Calculated properties

EAM (force field) gives Pd7 Pt1 (Cmmm) (+1.5% uniaxial strain along [001]) a volume of 15 Å³/atom.

HSE predicts that Ir4 Mo1 Ni2 W5 (Cm) (-1.2% biaxial strain in the (001) plane) has a density of states within about 0.4 eV of the Fermi level of 0.568 states/eV per atom.

HSE12 gives La2 O6 Ru1 Sr1 (R-3) a largest spin moment on one atom of 1.670 μB.

PET-MAD-S 1.6 (machine-learned potential) gives Sr1 Te6 Zn5 (C2/m) a formation energy of -0.5 eV/atom.

HSE gives Ag1 O8 S2 Sc1 (C2/m) a reflectance at 589 nm of 5.955 %, a refractive index at 589 nm of 1.646, an extinction coefficient at 589 nm of 0.000, a refractive index at 193 nm of 1.961 and an extinction coefficient at 193 nm of 0.105.

HSE predicts that Co1 Ni3 Si4 V4 (Pmm2) has a computed band gap of 0.0 eV.

MACE-MPA-0 (machine-learned potential) predicts that Fe1 Ir2 Zn1 (P4/mmm) (remark: not the ground state) has a lowest optical phonon at the zone centre (negative if imaginary) of 77.61 cm⁻¹.

HSEsol predicts that Nb2Ru7Co (P3m1) has a density of states within about 0.2 eV of the Fermi level of 0.619 states/eV per atom, a spin polarisation near the Fermi level of -2.13 % and a largest spin moment on one atom of 2.146 μB.

r²SCAN gives As2 Co1 Lu1 Ni1 (P4/nmm) (on the lattice of LaCoNiAs2) a density of states within about 0.2 eV of the Fermi level of 0.537 states/eV per atom.

HSE12s predicts that V2MoNi (P4/mmm) has a computed band gap of 0.0 eV.

vdW-DF3-opt1 predicts that Sr2SnBi2 (Immm) has a density of states within about 0.2 eV of the Fermi level of 0.438 states/eV per atom.

GLLB-SC gives Cd1 Hg1 Te4 Zn2 (I-4) an electron effective mass of 0.06 m_e.

WC gives Co (Fm-3m) (-3% uniaxial strain along [001]) a density of states within about 0.2 eV of the Fermi level of 1.144 states/eV per atom, a mean Fermi velocity of 3.724 10⁵ m/s, a spin polarisation near the Fermi level of -73.17 % and a largest spin moment on one atom of 1.673 μB. When Co (cubic close-packed (fcc), nanocrystalline, Fm-3m) is measured, the ordered moment is 1.8 μB (film, 21.6 nm, for Co, 300 K, SQUID magnetometry).

r2SCAN+rVV10 predicts that BeFe2Si (P4/mmm) has a formation energy of -0.1 eV/atom.

GGA-PBEsol gives MnSn6 (Cmcm) a magnetic moment of 0.4 μB/atom.

PET-OMat-S (machine-learned potential) predicts that Ag5 Eu4 Sr1 (P4/mmm) (on the lattice of SrCa4Ag5) has a shear modulus (Hill average) of 15.96 GPa, a Young's modulus (Hill average) of 42.68 GPa, an elastic constant C11 of 56.34 GPa, an elastic constant C12 of 37.73 GPa, an elastic constant C13 of 37.40 GPa and an elastic constant C33 of 55.44 GPa.

SevenNet-l3i5 (machine-learned potential) gives Ni1 Pt1 Ru2 Si2 (P4/mmm) an elastic constant C44 of 45.72 GPa, a Poisson's ratio (Hill average) of 0.403, a longitudinal speed of sound in a polycrystal of 5.472 km/s, a transverse speed of sound in a polycrystal of 2.201 km/s and an elastic Debye temperature of 315.4 K.

WC predicts that Al2 Co4 Mo1 Ta1 (P4/mmm) (+1.5% biaxial strain in the (001) plane) has a magnetic moment of 0.5 μB/atom.

r²SCAN gives Ge2 Ta2 Ti1 (P4/mbm) a volume of 16 Å³/atom.

PBEsol+DMFT gives Co5 Fe2 Ni1 (I4/mmm) (-1% uniaxial strain along [001]) a computed band gap of 0.0 eV.

GGA-PBEsol gives Al1 Co2 Ta2 (P4/mbm) (+3% biaxial strain in the (001) plane) (remark: doubtful: the k-mesh, or the interpolation on it, may be too coarse) a density of states within about 0.2 eV of the Fermi level of 0.704 states/eV per atom.

GGA-PBEsol predicts that L12 VPt3 (at 1.5 GPa) has a density of states within about 0.2 eV of the Fermi level of 1.062 states/eV per atom, a spin polarisation near the Fermi level of 73.83 % and a largest spin moment on one atom of 1.386 μB. Experiment gives VPt3 (phase not stated) at ambient pressure an ordered moment of 1 μB (for V, 1.7 K, atomically ordered).

r²SCAN gives Co5 Mn4 (I4/mmm) (+1.2% uniaxial strain along [100]) a density of states within about 0.2 eV of the Fermi level of 0.424 states/eV per atom, a spin polarisation near the Fermi level of -23.05 %, a largest spin moment on one atom of 3.516 μB, an energy relative to the unstrained cell of 0.755 meV/atom and a uniaxial stress, positive in tension of 1.605 GPa.

LDA predicts that SnSe (tin monoselenide) (P6_3/mmc) has a volume of 26 Å³/atom. In the lab, SnSe (Fm-3m) shows a volume of 27.27 Å³/atom (diffraction).

HSE gives Co1 Fe5 Ni2 Pd2 (P4/mmm) (-2% biaxial strain in the (001) plane) (remark: doubtful: the cell isn't fully relaxed) a density of states within about 0.2 eV of the Fermi level of 0.321 states/eV per atom, a spin polarisation near the Fermi level of -32.92 %, a largest spin moment on one atom of 3.534 μB, an energy relative to the unstrained cell of 2.830 meV/atom and a mean in-plane stress, positive in tension of -1.455 GPa.

PET-MAD-S 1.6 (machine-learned potential) gives O7 Pb1 Ti3 (P2_1/m) (-2% uniaxial strain along [100]) a volume of 12 Å³/atom.

HSE gives Ir1 Ni2 W1 (I4/mmm) (remark: doubtful: it includes the strain energy of another functional's geometry) a formation energy of 0.0 eV/atom.

BEEF-vdW gives Sc8B2N2Se3S (C2/m) a formation energy of -1.4 eV/atom.

rev-vdW-DF2 gives Ag3 Ni2 (I4/mmm) a density of states within about 0.2 eV of the Fermi level of 0.839 states/eV per atom, a spin polarisation near the Fermi level of -53.66 % and a largest spin moment on one atom of 0.463 μB.

LDA gives Ag1 Cs2 F6 Na1 (Fm-3m) a formation energy of -2.5 eV/atom.

GGA-PBEsol predicts that Pd3Fe2Co (Cm) has a magnetic moment of 1.4 μB/atom.

HSE gives Bi2 Mg1 O6 (C2/m) a computed band gap of 1.3 eV. Experiment gives Bi2 Mg1 O6 (P42/mnm) a band gap of 1.8 eV (approximate, n-type conducting).